First-principles data

PET-OMAD-S (machine-learned potential) gives ZrTiPd (P4/mmm) a bulk elastic modulus of 130 GPa.

PET-OMat-S (machine-learned potential) predicts that Gd6MoO12 (R-3) has a bulk elastic modulus of 134 GPa.

MACE-MPA-0 (machine-learned potential) predicts that Sc3Cu7Zn2 (R-3m) has a bulk elastic modulus of 103 GPa.

DFT-PBEsol gives Sc5As3Se3 (Pmm2) a bulk elastic modulus of 27 GPa.

MACE-MPA-0 (machine-learned potential) gives Zn2MnNbO6 (P1) a bulk elastic modulus of 127 GPa.

MACE-MPA-0 (machine-learned potential) gives Pb3Sn3Te2Se4 (Cm) a bulk elastic modulus of 31 GPa.

rev-vdW-DF2 predicts that GeSe (germanium monoselenide) (C2/m) has a bulk elastic modulus of 30 GPa. In the lab, GeSe (Pnma) shows a bulk modulus of 37.9 GPa.

DFT-PBEsol predicts that CrIrNi (P21/m) has a bulk elastic modulus of 304 GPa.

DFT-PBEsol gives Mg2Cd3S4Se (R3m) a bulk elastic modulus of 57 GPa.

PET-OMAD-S (machine-learned potential) predicts that YGa5Al (P4/mmm) has a bulk elastic modulus of 64 GPa.

rVV10 predicts that BiSeCl (bismuth selenochloride) (P21/m) has a bulk elastic modulus of 25 GPa.

HISS predicts that MgLuNO (P4/mmm) has a bulk elastic modulus of 178 GPa.

PET-MAD-S 1.6 (machine-learned potential) gives YScTe4 (C2/c) a bulk elastic modulus of 36 GPa.

PET-OMAD-S+D3(BJ) (machine-learned potential) predicts that MgCd4S2Te3 (R3m) has a bulk elastic modulus of 49 GPa.

HSE06+D3(BJ) predicts that HfZr3S6Se2 (P2/m) has a bulk elastic modulus of 45 GPa.

DFT-PBEsol gives CsInBiH (P3m1) a bulk elastic modulus of 20 GPa.

DFT-PBEsol gives Hf2NbC3 (P-3m1) a bulk elastic modulus of 273 GPa.

rVV10 predicts that PtTa2S6 (C2/m) has a bulk elastic modulus of 49 GPa.

rVV10 predicts that Na2TcI6 (R-3) has a bulk elastic modulus of 19 GPa.

PET-OMat-S (machine-learned potential) predicts that TaNb12Sb3 (Pmmm) has a bulk elastic modulus of 158 GPa.

PET-OMAD-S (machine-learned potential) predicts that Y3Sc3C2 (C2) has a bulk elastic modulus of 59 GPa.

DFT-PBEsol predicts that MgZn4S4Se (Imm2) has a bulk elastic modulus of 71 GPa.

DFT (r2SCAN) predicts that RuO2 (P42/mnm) has a bulk elastic modulus of 285 GPa. Experiment gives RuO2 (P42/mnm) a bulk modulus of 270 GPa (single crystal, high-pressure single-crystal X-ray diffraction).

PET-OMat-S (machine-learned potential) predicts that CsLiCdTe2 (I-4m2) has a bulk elastic modulus of 17 GPa.